formula; space group; case; method; remark; result; expt.
orthorhombic YF3; -; -; DFT (r2SCAN); -; volume 12.0 Å³/atom; volume = 11.96 Å³/atom (diffraction)
Ca2PdAu; Fm-3m; (111) surface; DFT (r2SCAN); -; surface energy 0.80 J/m2; -
Li2PdSb; Fm-3m, no. 225; (111) surface; DFT (r2SCAN); perhaps lowered by a distortion; surface energy 0.43 J/m2; -
CaScGe2; P21/m, no. 11; -; DFT (r2SCAN); -; net magnetic moment 0.00 μB/atom; -
Si: silicon with 1 Cu and 1 Li added, in charge state +1, structure 27a5d6; -; -; our DFT code (PBEsol); -; energy from the start -2.38 eV; -
MgPdBi; F-43m; -; r2SCAN+rVV10; -; theoretical band gap 0.00 eV; -
Be-doped GaP (1×10¹⁵ cm⁻³) under +0.45% strain; -; -; VASP (r2SCAN); -; "binding energy 46.5 meV; rms radius 2.43 nm"; -
Ge displaced from its lattice site in InP at +2% strain; -; -; VASP (LDA); -; "displacement threshold 8.38 eV; barrier against return 0.767 eV; pair's relaxation volume 4.09 Å³"; -
NaTaO2; P63/mmc, no. 194; -; DFT (r2SCAN); -; "density 9.05 g/cm³; energy above competing phases 17 meV/atom; cohesive energy 6.12 eV/atom"; -
ZrO2 with a four-coordinated vacancy next to magnesium under Δμ(O) = −3 eV conditions; -; -; VASP (PBEsol, Makov-Payne); -; "depth of the first electron 0.743 eV; relaxation energy of the first electron 0.945 eV; correlation energy U 0.346 eV"; -
orthorhombic SrPbO3; Pnma; element: O, temperature: 1200, vacancies: 2; PET-MAD, by classical dynamics; an upper limit; "log10 of O's tracer diffusion coefficient (or its upper limit) at 1200 K with 2% of its sites empty, in dynamics under a universal potential -6.14 cm²/s; log10 of O's ionic conductivity (or its upper limit) at 1200 K with 2% of its sites empty, in dynamics under a universal potential -0.57 S/cm"; -
RbSnCl3; Pnma; -; hybrid DFT (HSE06); -; theoretical band gap 3.97 eV; -
LiMgPd; Pbam, no. 55; -; DFT (r2SCAN); -; formation energy -0.48 eV/atom; -
BaHg2BeS4; I222, no. 23; -; r2SCAN+rVV10; -; net magnetic moment 0.00 μB/atom; -
beta-PtO2; Pnnm; -; DFT (r2SCAN); -; "density 11.73 g/cm³; energy above competing phases -171 meV/atom; cohesive energy 4.41 eV/atom"; PtO2 (phase not stated): density = 10200 kg/m³ (298 K)
Pd2CuSb; Fm-3m; -; DFT (PBE); -; volume 16.2 Å³/atom; -
AuOF; C2/c, no. 15; -; r2SCAN+D4; -; formation energy -0.61 eV/atom; -
LaLuAl2O6; Pmn21; -; r2SCAN+rVV10; -; net magnetic moment 0.00 μB/atom; -
BaPdSn3; I4mm, no. 107; -; r2SCAN+rVV10; -; net magnetic moment 0.00 μB/atom; -
La3InB; Pm-3m; (221) surface; r2SCAN+rVV10; -; surface energy 0.93 J/m2; -
YPd2P2; I4/mmm, no. 139; (112) surface; r2SCAN+rVV10; -; work function 4.18 eV; -
ThOsIrSiP; P4/nmm; -; DFT (r2SCAN); -; "density 13.03 g/cm³; cohesive energy 6.83 eV/atom; states at Fermi level 0.463 per eV per atom"; -
CuGaI4; I-4, no. 82; -; r2SCAN+rVV10; -; formation energy -0.45 eV/atom; -
B2 IrAl; Pm-3m; (211) surface; DFT (r2SCAN); -; work function 4.86 eV; -
Rb4In2O3; C2/m, no. 12; -; optB86b-vdW; -; volume 25.6 Å³/atom; -
LiZn2AlTe4; Pnma, no. 62; -; r2SCAN+rVV10; -; "density 4.81 g/cm³; cohesive energy 2.99 eV/atom"; -
marcasite-type FeSe2; Pnnm; -; r2SCAN+rVV10; -; formation energy -0.34 eV/atom; formation enthalpy = -108.7 kJ/mol (298 K)
Rb2Zn3O4; C2/c; (110) surface; r2SCAN+rVV10; -; surface energy 0.56 J/m2; -
InAs incorporating 47% GaAs and 10^19.2 beryllium atoms per cm³, grown at 500 °C with anion share 0.5 under a hydrogen pressure of 10^−1 bar and subsequently heat-treated at 400 °C; -; -; our DFT code (r2SCAN); an upper limit; log10 of the compensating charge per cm³ 12; -
Nb4VSn2Si; I4/mcm, no. 140; -; DFT (r2SCAN); -; volume 17.6 Å³/atom; -
ThCuSi; P63/mmc, no. 194; (10-12) surface; DFT (r2SCAN); -; work function 3.45 eV; -
chalcopyrite CuGaTe2; I-42d, no. 122; -; HSE06+D3; -; "theoretical least direct gap 1.58 eV; density 6.15 g/cm³; energy above competing phases -46 meV/atom"; band gap = 1.23 eV (chalcopyrite), density = 5.99 g/cm³ (chalcopyrite)